As measured, TlBr (Pm-3m) has a hole mass of 0.7 m_e (cubic, polaron), a shear modulus of 8.9 GPa, a Young's modulus of 24 GPa, a C11 of 37.8 GPa (cubic, single crystal, 293 K) and a C12 of 14.58 GPa (cubic, single crystal, 298 K). When CsCl-type thallium bromide [Pm-3m, no. 221] is calculated with r2SCAN, the hole mass (harmonic mean over directions) is 0.412 m_e, the shear modulus (Hill average) is 10.18 GPa, the Young's modulus (Hill average) is 26.80 GPa, the elastic constant C11 is 41.75 GPa and the elastic constant C12 is 15.66 GPa.

When InAlO3 [R3m] (-1% biaxial strain in the (11-20) plane) is calculated with PBEsol, the lowest optical phonon at the zone centre (negative if imaginary) is 181.8 cm⁻¹, the mean electronic relative permittivity is 3.989 and the long-wavelength refractive index (mean over directions) is 1.997.

When rock-salt hafnium nitride is calculated with r²SCAN+rVV10, the density of states within about 0.2 eV of the Fermi level is 0.292 states/eV per atom and the mean Fermi velocity is 11.25 10⁵ m/s.

In experiments on MoP (P-6m2), the volume is 14.35 Å³/atom (diffraction). When MoP [P-6m2] is calculated with PBE, the volume is 14.5 Å³/atom.